Simulation summary

When CoRu5Ta4 (C2/m, #12) is calculated with r2SCAN, the V/N is 15.0 Å³ per atom.

We ran PBEsol on V3Mo2Cr4 (P-3m1) and found that its V/N is 12.6 Å³ per atom.

We ran PET-MAD-S 1.6+D3(BJ) (machine-learned potential) on GeSeTe (P21/c, #14) and found that its V/N is 30.5 Å³ per atom.

When CuS3Sb (C2/m, #12) is calculated with PBEsol, the V/N is 23.5 Å³ per atom.

We ran r2SCAN on RhYZn4 (F-43m, #216) and found that its V/N is 15.5 Å³ per atom.

We ran r2SCAN on Cu2HgS2SiTe2 (Fmm2, #42) and found that its V/N is 23.6 Å³ per atom.

When S4SnZn3 (P-43m, #215) is calculated with LDA, the V/N is 21.6 Å³ per atom.

When Ag5Cu2 (C2/m, #12) is calculated with r2SCAN, the V/N is 15.6 Å³ per atom.

We ran PBEsol on Cr5V3 (Im-3m, #229) and found that its V/N is 11.8 Å³ per atom.

When Ag4AuCaMg (I-4m2, #119) is calculated with PET-OMAD-S (machine-learned potential), the V/N is 19.0 Å³ per atom.

We ran r2SCAN on CdHg2SSe2 (Cmc21, #36) and found that its V/N is 28.2 Å³ per atom.

We ran r2SCAN+D3(BJ) on Nb2S7Se3Sn3 (Cm, #8) and found that its V/N is 23.6 Å³ per atom.

We ran MEAM (force field) on FeMnNi2 (P4/mmm, #123) and found that its V/N is 11.6 Å³ per atom.

When Al2Mn2NiTi2V (P-4m2, #115) is calculated with PBEsol (remark: doubtful), the V/N is 13.0 Å³ per atom.

When GePb5Se6 (P-62m, #189) is calculated with r2SCAN, the V/N is 28.4 Å³ per atom.

We ran PET-OMat-S (machine-learned potential) on ordered Hf0.2Zr0.8C (I4/mmm, #139) and found that its V/N is 13.0 Å³ per atom.

We ran PBEsol on CuHfMgNi (F-43m, #216) and found that its V/N is 14.9 Å³ per atom.

When B4FeMn3 (Pc, #7) is calculated with PBEsol, the V/N is 8.0 Å³ per atom.

When Co3RhRu (Cm, #8) is calculated with PET-OMat-S (machine-learned potential), the V/N is 12.0 Å³ per atom.

We ran PET-MAD-S 1.6 (machine-learned potential) on Ag8Pd (I4/mmm, #139) and found that its V/N is 17.2 Å³ per atom.

When ZrF4 (Ccce) is calculated with HSE06+D3, the V/N is 12.4 Å³ per atom. When ZrF4 (P42/m) is measured, the volume is 12.04 Å³/atom (293 K, diffraction).

When Sc6Te5 (C2/m, #12) is calculated with HSE06, the V/N is 25.5 Å³ per atom.

When PtNi2 (C2/m) is calculated with PBEsol, the V/N is 12.1 Å³ per atom.

We ran LDA on MgMnTe2 (P-4m2, #115) (remark: not the ground state) and found that its V/N is 30.5 Å³ per atom.